compound, space group, method, remark, result, experiment
monoclinic CaUF6, P2_1/m, r²SCAN+U, the magnetic order is undecided, highest magnetic moment on any atom 1.68 μ_B; saturation magnetic polarisation Js 0.00 T; energy gain of the FM state over the most stable alternative spin configuration 0.0 meV per magnetic atom, -
monoclinic Gd2CuAuGe2, Cm, r2SCAN, -, highest magnetic moment on any atom 7.08 μ_B; saturation magnetic polarisation Js 0.67 T; abs((N_↑ − N_↓)/(N_↑ + N_↓)) at EF 70 %; energy gain of the FM state over the most stable alternative spin configuration -1.3 meV per magnetic atom, -
monoclinic NbVO3(OH), P2_1, r²SCAN+rVV10, -, highest magnetic moment on any atom 1.91 μ_B; saturation magnetic polarisation Js 0.00 T; energy gain of the FM state over the most stable alternative spin configuration -1.2 meV per magnetic atom, -
La5Bi3, P63/mcm, r²SCAN+rVV10, the magnetic order is undecided, highest magnetic moment on any atom 0.30 μ_B; saturation magnetic polarisation Js 0.07 T; abs((N_↑ − N_↓)/(N_↑ + N_↓)) at EF 17 %; energy gain of the FM state over the most stable alternative spin configuration 1 meV per magnetic atom, -
BaFeTeO6, P312, r²SCAN+U, the magnetic order is undecided, highest magnetic moment on any atom 3.41 μ_B; saturation magnetic polarisation Js 0.35 T; energy gain of the FM state over the most stable alternative spin configuration 0.4 meV per magnetic atom, -
orthorhombic UIrSi, Pnma, PBEsol, the magnetic order is undecided, highest magnetic moment on any atom 0.60 μ_B; saturation magnetic polarisation Js 0.00 T; abs((N_↑ − N_↓)/(N_↑ + N_↓)) at EF 0.0 %; energy gain of the FM state over the most stable alternative spin configuration -4 meV per magnetic atom, -
Pb2Mn3Ge2O12, R-3, r²SCAN+rVV10, the magnetic order is undecided, highest magnetic moment on any atom 2.63 μ_B; saturation magnetic polarisation Js 0.00 T; energy gain of the FM state over the most stable alternative spin configuration 0.0 meV per magnetic atom, -
trigonal Zn2MnO3, P31m, r²SCAN+U, -, highest magnetic moment on any atom 4.01 μ_B; saturation magnetic polarisation Js 0.00 T; energy gain of the FM state over the most stable alternative spin configuration -81 meV per magnetic atom, -
trigonal VW4C4N, P3m1, r2SCAN, -, highest magnetic moment on any atom 0.13 μ_B; saturation magnetic polarisation Js 0.01 T; abs((N_↑ − N_↓)/(N_↑ + N_↓)) at EF 18 %; energy gain of the FM state over the most stable alternative spin configuration 3 meV per magnetic atom, -
monoclinic BaMn5O6, C2, r²SCAN+U, -, highest magnetic moment on any atom 4.01 μ_B; saturation magnetic polarisation Js 0.00 T; energy gain of the FM state over the most stable alternative spin configuration -134 meV per magnetic atom, -
orthorhombic FeAl2B2, Fmmm, r2SCAN, -, highest magnetic moment on any atom 1.41 μ_B; saturation magnetic polarisation Js 0.00 T; abs((N_↑ − N_↓)/(N_↑ + N_↓)) at EF 0.0 %; energy gain of the FM state over the most stable alternative spin configuration -381 meV per magnetic atom, -
Ta2Ni3Si, P63/mmc, r2SCAN, -, highest magnetic moment on any atom 0.57 μ_B; saturation magnetic polarisation Js 0.44 T; abs((N_↑ − N_↓)/(N_↑ + N_↓)) at EF 5 %; energy gain of the FM state over the most stable alternative spin configuration 27.8 meV per magnetic atom, -
BeCm2TiO6, R-3, r2SCAN, -, highest magnetic moment on any atom 6.41 μ_B; saturation magnetic polarisation Js 0.00 T; energy gain of the FM state over the most stable alternative spin configuration -15.5 meV per magnetic atom, -
monoclinic MnI2·2H2O, Cm, r²SCAN+rVV10, -, highest magnetic moment on any atom 4.09 μ_B; saturation magnetic polarisation Js 0.00 T; energy gain of the FM state over the most stable alternative spin configuration -19 meV per magnetic atom, -
KRuO3, R-3, r²SCANh, -, highest magnetic moment on any atom 1.51 μ_B; saturation magnetic polarisation Js 0.00 T, -
cubic TlPdF3, Pm-3m, HSE06, -, highest magnetic moment on any atom 1.38 μ_B; saturation magnetic polarisation Js 0.00 T, -
orthorhombic TlCuMnO2, Ima2, r2SCAN, -, highest magnetic moment on any atom 3.85 μ_B; saturation magnetic polarisation Js 0.00 T; energy gain of the FM state over the most stable alternative spin configuration -85 meV per magnetic atom, -
CoFe2O2F4, P42/mnm, r2SCAN, the magnetic order is undecided, highest magnetic moment on any atom 3.82 μ_B; saturation magnetic polarisation Js 0.00 T; energy gain of the FM state over the most stable alternative spin configuration -138 meV per magnetic atom, -
hcp Ni, -, r2SCAN, -, highest magnetic moment on any atom 0.79 μ_B; saturation magnetic polarisation Js 0.80 T; abs((N_↑ − N_↓)/(N_↑ + N_↓)) at EF 81 %; energy gain of the FM state over the most stable alternative spin configuration 38.8 meV per magnetic atom, "Ni (Fm-3m): ordered moment 0.6 μB (for Ni, reduced to saturation at 0 K); Ni (fcc, Fm-3m): saturation magnetisation 0.641 T (0 K, bulk)"
orthorhombic LaCoH3, Cmcm, PBEsol, -, highest magnetic moment on any atom 0.65 μ_B; saturation magnetic polarisation Js 0.00 T; abs((N_↑ − N_↓)/(N_↑ + N_↓)) at EF 0.0 %; energy gain of the FM state over the most stable alternative spin configuration -34 meV per magnetic atom, -
orthorhombic Co5NiPt2, Amm2, r2SCAN, -, highest magnetic moment on any atom 2.11 μ_B; saturation magnetic polarisation Js 1.38 T; abs((N_↑ − N_↓)/(N_↑ + N_↓)) at EF 58 %; energy gain of the FM state over the most stable alternative spin configuration 102 meV per magnetic atom, -
trigonal V14Se3S25, P3, r²SCAN+rVV10, the magnetic order is undecided, highest magnetic moment on any atom 0.93 μ_B; saturation magnetic polarisation Js 0.00 T; energy gain of the FM state over the most stable alternative spin configuration -2 meV per magnetic atom, -
orthorhombic RbMgFeF6, Imma, r²SCAN+U, -, highest magnetic moment on any atom 4.08 μ_B; saturation magnetic polarisation Js 0.00 T; energy gain of the FM state over the most stable alternative spin configuration -32.3 meV per magnetic atom, -
cubic Ti2NbMo, F-43m, PBE, -, highest magnetic moment on any atom 0.43 μ_B; saturation magnetic polarisation Js 0.17 T; abs((N_↑ − N_↓)/(N_↑ + N_↓)) at EF 5 %; energy gain of the FM state over the most stable alternative spin configuration 2 meV per magnetic atom, -